First-principles data

Task: estimate the r2SCAN+rVV10 result for tetragonal Rb3Na2I3Cl2 in No. 139.
Answer: volume 39.8 Å³ per atom

Q: What does r²SCAN give for tetragonal Mg2Co5SiB2 in No. 127?
A: The elastic stiffness constant C11 is 368 GPa, the elastic stiffness constant C12 is 132 GPa, the elastic stiffness constant C13 is 117 GPa, the elastic stiffness constant C33 is 414 GPa, the elastic stiffness constant C44 is 138 GPa and the elastic stiffness constant C66 is 129 GPa.

Task: estimate the r2SCAN+U result for orthorhombic Sr3TiMoO7 in No. 44.
Answer: elastic stiffness constant C44 73.4 GPa, elastic stiffness constant C55 71.7 GPa and elastic stiffness constant C66 81.5 GPa

Q: What does HSE06 give for trigonal ordered In0.25Ga0.75N in No. 156?
A: The calculated band-gap energy is 1.86 eV.
In the lab, In0.25Ga0.75N (alloy, wurtzite, P63mc) shows a band gap of 2.71 eV (film, spectroscopic ellipsometry).

Q: What does r²SCAN give for Ba4AgIn3 in P4/mmm?
A: The ρλ along the worst axis is 44.7 ×10⁻¹⁶ Ω m².

Task: estimate the r²SCAN result for rhombohedral RbK2(CO3)2 in No. 166.
Answer: orbital-resolved DOS at EF for C 2p (eV⁻¹ per C atom) 0.001 and orbital-resolved DOS at EF for O 2p (eV⁻¹ per O atom) 0.93

Q: What does r²SCAN give for tetragonal LaNi4Zn8 in No. 139?
A: The interband contribution to ε2 at 3 eV is 15 and the interband contribution to ε2 at 5 eV is 7.1.

Q: What does r2SCAN+SOC give for InIrSe3 in R-3?
A: The spin splitting of the valence band is 0.00 meV, the valence-band spin-splitting coefficient α is 0.00 eV Å, the conduction-electron spin splitting is 0.00 meV and the conduction-band spin-splitting coefficient α is 0.00 eV Å.

Task: estimate the r²SCAN result for hexagonal La3Ag3Au2 in No. 189.
Answer: volume 25.5 Å³ per atom

Task: estimate the r²SCAN result for trigonal CaRhIO6 in No. 163.
Answer: formation energy relative to the convex hull 0.0 meV per atom, cohesive energy per atom 4.16 eV atom⁻¹, ρ_calc 5.23 g/cc and formation energy E_f calculated with spin–orbit coupling (SOC) -1.287 eV atom⁻¹

Q: What does r2SCAN+rVV10 give for monoclinic NaCuSbTe3 in No. 11?
A: The ρλ along the worst axis is 137 ×10⁻¹⁶ Ω m².

Q: What does r2SCAN+rVV10 give for triclinic C6N3S2F8 in No. 2?
A: The effective hole mass parallel to b is 2.3 m0 and the mh* (2° from a) is 5.5 m0.

Task: estimate the r2SCAN+rVV10 result for triclinic C12H9ClN2O in No. 2.
Answer: volume 10.0 Å³ per atom

Q: What does r²SCAN give for monoclinic Ho4Ni2InGe4 in No. 12?
A: The ⟨ε2^inter⟩ (800–2500 nm) is 25.

Q: What does r2SCAN+SOC give for orthorhombic Na2CaTeS4 in No. 74?
A: The spin splitting of the valence band is 0.00 meV, the valence-band spin-splitting coefficient α is 0.00 eV Å, the conduction-electron spin splitting is 0.00 meV and the conduction-band spin-splitting coefficient α is 0.00 eV Å.

Task: estimate the r²SCAN result for PuCoSbH in P3m1.
Answer: conduction-band density-of-states effective mass 11 m0, NC (300 K) 8.9e+20 cm^-3, spacing of the two lowest conduction bands in the spin channel of the CBM 0.00 eV, valence-band hole effective mass 2.3 m0, density-of-states mass md* for holes 4.3 m0 and hole effective density of states (Nv) at 300 K 2.2e+20 cm^-3